triclinic Ga7 Ni1 O28 Si8 in P1, no. 1 / PBE0 / computed VBM–CBM gap 3.63 eV
triclinic Ag1 Bi3 Ge6 O18 in P1, no. 1 / HSE06 / computed VBM–CBM gap 2.13 eV
orthorhombic Cs1 Gd1 Hg1 Te3 in Cmcm, no. 63 / HSE06 / computed VBM–CBM gap 1.74 eV
orthorhombic Ag1 Bi1 S1 in Pnma, no. 62 / HSE06 / computed VBM–CBM gap 0.61 eV
tetragonal K4 Mo1 Na4 O24 W7 in P4mm, no. 99 / HSE06 / computed VBM–CBM gap 0.00 eV
cubic Cd1 S4 Zn3 in P-43m, no. 215 / HSE06 / computed VBM–CBM gap 2.99 eV; vs measured: Cd0.25Zn0.75S (alloy, P63mc): band gap 3.2 eV (film, optical absorption)
triclinic B1 In7 P8 S8 Zn8 in P1, no. 1 / HSE06 / computed VBM–CBM gap 1.92 eV
PbCd24Be7O32 in Cm / HSE06 / computed VBM–CBM gap 1.12 eV
tetragonal Ge1 Pd5 Sb1 in P4/mmm, no. 123 / r2SCAN+rVV10 / computed VBM–CBM gap 0.00 eV
LaPd5Sn3 in Cmcm / r2SCAN / computed VBM–CBM gap 0.00 eV
monoclinic Ag1 Br4 Sb1 in C2/c, no. 15 / QSGW / computed VBM–CBM gap 3.91 eV
CaSeO4 in I41/a / r2SCAN / computed VBM–CBM gap 4.46 eV
monoclinic Ca4 N4 Si1 in P21/c, no. 14 / HSE06 / computed VBM–CBM gap 2.46 eV
monoclinic Pb1 S3 in P21/m, no. 11, start: r²SCAN / GW (G0W0@r2SCAN) / computed VBM–CBM gap 0.83 eV
1T-HfS2 / HSE06 / computed VBM–CBM gap 1.86 eV; vs measured: band gap 1.96 eV
monoclinic Ge7 O32 Os1 Zr8 in C2, no. 5 / r2SCAN / computed VBM–CBM gap 0.96 eV
Zn12W11SeO48 in C2 / r2SCANh / computed VBM–CBM gap 3.85 eV
monoclinic O9 Sc1 V3 in P21/m, no. 11, NSP calculation / HSE06 / computed VBM–CBM gap 1.95 eV
orthorhombic Al1 Ga2 N3 in Imm2, no. 44 / DD-r2SCANH with spin-orbit coupling / computed VBM–CBM gap 4.42 eV; vs measured: Al1 Ga2 N3 (alloy, P63mc): band gap 4.09 eV (film, photoluminescence peak)
Sr16IrV7O32 in P4/mmm / r2SCAN+U / computed VBM–CBM gap 0.53 eV
orthorhombic Li1 Mg1 O4 V1 in Cmcm, no. 63 / DD-r2SCANH / computed VBM–CBM gap 6.53 eV; vs measured: band gap 3.43 eV (powder, UV-Vis diffuse reflectance)
monoclinic I2 O6 Pb3 Se2 in C2/c, no. 15 / HSE06 / computed VBM–CBM gap 3.67 eV
orthorhombic Ni3 Pt13 in Amm2, no. 38 / r2SCAN / computed VBM–CBM gap 0.00 eV
orthorhombic Cs1 Hg1 S3 Tm1 in Cmcm, no. 63 / HSE06 (remark: 4f levels left out) / computed VBM–CBM gap 3.06 eV